In the lab, Sr2Nb2O7 (Cmc21) shows a volume of 13.58 Å³/atom (diffraction). When strontium pyroniobate [Cmc2₁] is calculated with r2SCAN+D3, the atomic volume is 14 Å³/atom.

We ran r2SCAN0 on Ni2ZrAl [Fm-3m] and found that its atomic volume is 14 Å³/atom.

When Zr₅Ge₃ [P6₃/mcm] is calculated with vdW-DF2, the atomic volume is 21 Å³/atom.

As measured, Li2ZnSnSe4 (Pc) has a volume of 24.45 Å³/atom (296 K, diffraction). We ran DFT (PBE) on Li₂ZnSnSe₄ [Pc] and found that its atomic volume is 26 Å³/atom.

When GeP (C2/m) is measured, the volume is 20.75 Å³/atom (90 K, diffraction). We ran DFT (PBE) on monoclinic germanium phosphide (remark: it relaxed far from the starting structure) and found that its atomic volume is 25 Å³/atom.

Measurements on LiCrGe2O6 (P21/c) find a volume of 10.79 Å³/atom (295 K, diffraction). We ran LAK on LiCrGe2O6 [P21/c] and found that its atomic volume is 11 Å³/atom.

Measurements on ZnMoO4 (P-1) find a volume of 14.27 Å³/atom (diffraction). We ran hybrid DFT (HSE06) on triclinic zinc molybdate and found that its atomic volume is 15 Å³/atom.

When Cd2SnO4 (Pbam) is measured, the volume is 12.51 Å³/atom (diffraction). When cadmium stannate [Pbam] is calculated with DFT (r2SCAN), the atomic volume is 13 Å³/atom.

When Ti3SiC2 (P63/mmc) is measured, the volume is 12.06 Å³/atom (diffraction). When titanium silicon carbide [P6₃/mmc] is calculated with PBEsol, at 300 K with vibrations, on the crystal relaxed again in that, the atomic volume is 12 Å³/atom.

When TiNi3 (P63/mmc) is measured, the volume is 11.67 Å³/atom (diffraction). When D024 TiNi₃ is calculated with B3LYP, the atomic volume is 12 Å³/atom.

As measured, Rh2CuSn (Fm-3m) has a volume of 14.51 Å³/atom (diffraction). When L21 Rh₂CuSn is calculated with LAK, the atomic volume is 15 Å³/atom.

Measurements on Ta5Si3 (I4/mcm) find a volume of 15.76 Å³/atom (diffraction). When α-Ta5Si3 [I4/mcm] is calculated with r2SCAN+D4, the atomic volume is 16 Å³/atom.

Experimentally, VAu2 (Cmcm) has a volume of 15.93 Å³/atom (diffraction). We ran PET-OMat (a learned potential that was trained on PBE), at its own relaxed structure and not DFT's on VAu₂ [Cmcm] (remark: in space group I4/mmm) and found that its atomic volume is 17 Å³/atom.

We ran DFT (r2SCAN) on (NH₄)₆Sb₄(SO₄)₃F₁₂ [P3] and found that its atomic volume is 10 Å³/atom.

In experiments on PbBrF (P4/nmm), the volume is 22.10 Å³/atom (diffraction). We ran vdW-DF-cx on lead fluorobromide [P4/nmm] and found that its atomic volume is 22 Å³/atom.

In the lab, Rb2Zn3(SeO3)4 (P21/c) shows a volume of 17.32 Å³/atom (293 K, diffraction). We ran B3LYP on Rb₂Zn₃(SeO₃)₄ [P2₁/c] and found that its atomic volume is 19 Å³/atom.

When MgAl2O4 (Fd-3m) is measured, the volume is 9.42 Å³/atom (diffraction). We ran DFT (r2SCAN) on magnesium aluminate spinel and found that its atomic volume is 9 Å³/atom.

Experiment gives Lu (P63/mmc) a volume of 29.50 Å³/atom (diffraction). When hexagonal close-packed lutetium is calculated with DFT (r2SCAN), the atomic volume is 29 Å³/atom.

When Pd2In3 [P-3m1] is calculated with revTPSS, the atomic volume is 20 Å³/atom.

When TaMn2 (P63/mmc) is measured, the volume is 13.26 Å³/atom (diffraction). We ran r2SCAN+rVV10 on C14 TaMn₂ and found that its atomic volume is 14 Å³/atom.

When NiSO4·H2O (C2/c) is measured, the volume is 9.52 Å³/atom (273 K, diffraction). When dwornikite (NiSO₄·H₂O) is calculated with MS2, the atomic volume is 10 Å³/atom.

Experiment gives KCu3S2 (C2/m) a volume of 18.23 Å³/atom (diffraction). When KCu₃S₂ [C2/m] is calculated with DFT (PBEsol), the atomic volume is 17 Å³/atom.

When BaCu2GeS4 (P31) is measured, the volume is 21.65 Å³/atom (diffraction). When BaCu2GeS4 [P3121] is calculated with DFT (PBE), the atomic volume is 22 Å³/atom.

As measured, FeTe2O5Br (P21/c) has a volume of 16.67 Å³/atom (291 K, diffraction). We ran r2SCAN+U+rVV10 on FeTe2O5Br [P21/c] and found that its atomic volume is 17 Å³/atom.